DFT results

Q: What does LDA give for ordered Ga0.125Al0.875P0.25As0.75 [Pm] (+1% (100) biaxial strain)?
A: The effective mass of electrons is 0.28 m0.

Q: What does r2SCAN give for tellurium [P3121] (sheared by +1.8% between the [11-20] and [1-100] axes)?
A: The calculated band gap is 0.47 eV.
When unstrained Te (P3121) is measured, the band gap is 0.33 eV.

Task: estimate the MACE-MPA-0 (machine-learned potential) result for Cd4HgS3Te2 [Cm].
Answer: minimum optical phonon frequency ω_min at the Γ point (imaginary modes negative) 27.76 cm-1

Task: estimate the r2SCAN0 result for ordered In0.75Al0.25As0.5Sb0.5 [P3m1].
Answer: calculated smallest direct gap 0.828 eV